Calculated properties

| Compound | Space group | System | Method | Remark | Result | experiment |
|---|---|---|---|---|---|---|
| Ba2PtAgN | P4/mmm | - | optB88-vdW | - | theoretical band gap 0.00 eV | - |
| Ca2Pd3Sn2 | R3m | - | PET-OMAD-S (machine-learned potential) | without LO-TO splitting | highest Γ-point phonon frequency 238 cm^-1 | - |
| InGa3Sb4 | I-42m | - | r²SCAN | - | density 5.550 g/cm^3; avg. NN distance rNN 2.677 Å; unit-cell parameter a 6.241 Å; c lattice constant 12.46 Å; average distance from Ga to its 4 nearest neighbors 2.666 Å | - |
| monoclinic Sn2Sb2Te4Se | Cm | - | HSE06 | - | E_f -0.16 eV atom⁻¹ | - |
| rhombohedral SrMg2TeO6 | R-3 | - | HSE06 | - | average volume per atom 12.6 Å^3/atom | - |
| orthorhombic BaO4IBr | Aea2 | - | SOGGA | doubtful: it includes the strain energy of another functional's geometry | formation energy referenced to the Ccce phases of BaO4Br2 and BaO4I2 1.571 meV per atom | - |
| tetragonal Ir2PdIn2Ga | I4mm | - | SCAN | doubtful: it includes the strain energy of another functional's geometry | formation energy referenced to the P4/mmm phases of Ir2PdGa3 and Ir2PdIn3 32.78 meV per atom | - |
| tetragonal Li2O | P42/mnm | -1.5% uniaxial deformation along [100] | r²SCAN | - | theoretical band gap 4.23 eV | unstrained Li2O (Fm-3m): band gap = 8.0 eV |
| monoclinic LaAs2 | P21/m | - | r²SCAN | - | min. optical phonon freq. at Γ (imag. as negative) -36.53 cm^-1 | - |
| cubic RbTaF3 | Pm-3m | - | LDA | - | min. optical phonon freq. at Γ (imag. as negative) 80.74 cm^-1 | - |
| tetragonal MgAg2SiS4 | I-4 | - | HSE06 | - | θD from the mean sound velocity 266.5 K | - |
| orthorhombic RbHS | Cmcm | - | r2SCAN+D3(BJ) | - | static dielectric constant ε0 5.5 | - |
| hexagonal LuCuSi | P63mc | (0001)-plane biaxial strain: +1% | LDA (VWN) | - | theoretical band gap 0.00 eV | - |
| trigonal ZrMoN | P31m | - | r²SCAN | - | DOS within ~0.2 eV of EF 0.346 states/eV per atom | - |
| Sr3Sc2O6 | I4/mmm | - | rVV10 | doubtful: it includes the strain energy of another functional's geometry | E_f -3.33 eV atom⁻¹ | - |
| monoclinic Pb3WO6 | C2/m | - | PBEsol | - | S-wave velocity of the polycrystalline material 1.504 km/s; θD from the mean sound velocity 204.0 K | - |
| cubic VNb | Fd-3m | using the TaNb cell parameters | HSE06 | - | theoretical band gap 0.00 eV | - |
| L21 TiFe2Sn | - | - | LDA | - | min. optical phonon freq. at Γ (imag. as negative) 236.7 cm^-1 | - |
| trigonal TaTi2SiC4 | P3m1 | - | TM | - | E_f -0.10 eV atom⁻¹ | - |
| tetragonal SrFe2C2 | I4/mmm | - | HSE06 | - | min. optical phonon freq. at Γ (imag. as negative) 108.4 cm^-1 | - |
| HfSiO4 | I41/amd | - | r²SCAN | - | static dielectric constant ε0 11.6 | static permittivity = 9.71 (powder, LCR meter at 1 MHz) |
| cubic VFeCoGa | F-43m | (001)-plane biaxial strain: +1.6% | PBEsol+SOC | - | net magnetic moment μ 0.24 Bohr magnetons per atom | - |
| orthorhombic Sc3GeSe2 | Immm | +1.5% uniaxial deformation along [100] | r²SCAN | - | longest Se bond length in the first coordination shell 2.823 Å; average transverse strain -0.367 % | - |
| GeO2 | Ima2 | -2% uniaxial strain along [100] | PBEsol | - | strain energy Es 1.035 meV per atom; uniaxial stress (+ tensile, − compressive) -0.798 GPa | - |